DFT results

We ran r2SCAN+rVV10, from the elastic constants on WB4 [No. 194] and found that its compressional wave speed in the polycrystal is 8.21 km/s, its polycrystalline transverse sound velocity is 5.04 km/s and its Debye temperature (TD) derived from the elastic tensor is 810 K.
When the Ca2LaAg3 (010) surface [No. 65] is calculated with r²SCAN, the NH3 adsorption energy ΔE_ads in the molecular state from r2SCAN is -0.77 eV.
When Hf3Nb2Ga3 [No. 193] is calculated with r²SCAN, the elongation of the Wulff shape is 1, the flatness of the equilibrium crystal shape is 1, the surface area fraction of the dominant form on the equilibrium crystal shape is 31 %, the average surface energy γ_avg of the Wulff particle is 2.22 J m-2, the formation energy of a 5-nanometer particle is -0.221 eV atom⁻¹ and the ECS sphericity is 0.97.
When YRhO3 [No. 62] is calculated with r2SCAN+rVV10, the density ρ is 7.05 g/cm^3, the energy relative to competing phases is -54 meV per atom and the atomisation energy per atom is 6.24 eV atom⁻¹.
We ran r2SCAN+rVV10 on BiZr2NbO8 [No. 2] and found that its atomic volume is 12.5 A^3/atom.
We ran r²SCAN on sillenite Bi12GeO20 and found that its E_f is -1.36 eV atom⁻¹.
When Mg(OH)F [No. 62] is calculated with r²SCAN, the magnetic moment per atom is 0.00 μ_B/atom.
Measurements on ZrSiSe (P4/nmm) find a volume of 18.30 Å³/atom (diffraction). When ZrSiSe [No. 129] is calculated with r²SCAN, the atomic volume is 18.9 A^3/atom.
We ran r²SCAN on GdBi [No. 225] and found that its E_f is -1.09 eV atom⁻¹.
We ran r²SCAN on ν-DyBO3 (remark: 4f moments left out) and found that its magnetic moment per atom is 0.00 μ_B/atom.
We ran r²SCAN on the GdMg2Co (041) surface [No. 63] and found that its work function is 2.86 eV.
We ran r²SCAN on Hf5MoN6 [No. 12] and found that its atomic volume is 11.4 A^3/atom.
We ran the study of doping limits (r2SCAN, against HSE06's band edges) on Cu2AlBSe4 [No. 82] and found that its n-type doping limit (E_CBM − EF) is 1.80 eV, its p-type doping limit relative to the valence band maximum is -0.42 eV and its lower of the n-type and p-type doping limits is -0.42 eV.
When ScRuGa2 [No. 11] is calculated with r²SCAN, the density ρ is 7.24 g/cm^3, the energy relative to competing phases is 22 meV per atom, the atomisation energy per atom is 4.61 eV atom⁻¹ and the DOS at the Fermi level is 0.42 per eV per atom.
We ran r²SCAN on the TbDy2Pd (021) surface [No. 62] and found that its work function is 3.23 eV.
We ran r²SCAN on the (100) surface of Tl2GeO3 [Cmc21] and found that its specific surface energy is 0.07 J m-2.
When the point defect V(O)[0] in Ba4Ru6O19 [No. 197] (O-rich limit) is calculated with r²SCAN, the formation energy E_f is 0.70 eV.
When the Zr3O2 (11-23) surface [No. 167] is calculated with r²SCAN, the r2SCAN-calculated hydrogen adsorption energy ΔE_H is -1.22 eV.
We ran r2SCAN+rVV10 on Bi24NbSb7S48 [No. 1] and found that its density ρ is 6.05 g/cm^3 and its atomisation energy per atom is 3.34 eV atom⁻¹.
We ran r²SCAN on TiCu3Zn [No. 63] and found that its shear modulus is 49 GPa and its modulus of elasticity is 133 GPa.
When Mg5O4(OH)2 [No. 166] is calculated with HSE06, the calculated minimum direct band gap is 6.26 eV.
When the PbSi7 (211) surface [No. 215] is calculated with r²SCAN, the specific surface energy is 1.17 J m-2.
When Sc2Rh3In [No. 164] is calculated with r²SCAN, the spin polarization of the current (negative for minority spin) is 0.00 %, the minimum directional plasma frequency is 2.07 eV, the ħω_p (largest principal component) is 2.17 eV, the ρλ is 45.7 10⁻¹⁶ Ω m², the ρλ along the best axis is 43.9 10⁻¹⁶ Ω m² and the product of bulk resistivity and mean free path along the least favourable axis is 49.8 10⁻¹⁶ Ω m².
We ran PBEsol on the C14 Mo2Co3Si (21-30) surface (non-spin-polarized) and found that its specific surface energy is 3.23 J m-2.
As measured, Sr2ZnMoO6 (I4/m) has a volume of 12.46 Å³/atom (diffraction). When tetragonal Sr2ZnMoO6 is calculated with r²SCAN, the atomic volume is 12.4 A^3/atom.
When NaCu(CO3)(SO4) [No. 4] is calculated with r2SCAN+rVV10, the magnetic moment per atom is 0.00 μ_B/atom.
We ran BEEF-vdW, on RPBE's structures on the Nb3Al2N (211) surface [No. 213] (slab: large) and found that its ΔE_ads of H* (DFT, BEEF-vdW) is -0.95 eV.
We ran r²SCAN on the YGa2 (11-20) surface [No. 191] and found that its specific surface energy is 1.40 J m-2.
We ran r2SCAN+rVV10 on Ba3Bi2O [No. 63] and found that its atomic volume is 35.1 A^3/atom.
When Mg7NiO8 [No. 123] is calculated with r²SCAN, the atomic volume is 9.3 A^3/atom.
We ran r2SCAN+rVV10 on Li10BaMg2 [No. 69] and found that its atomic volume is 25.2 A^3/atom.
When Sc5Au2Sb [No. 140] is calculated with r²SCAN, the shear modulus is 34 GPa and the modulus of elasticity is 89 GPa.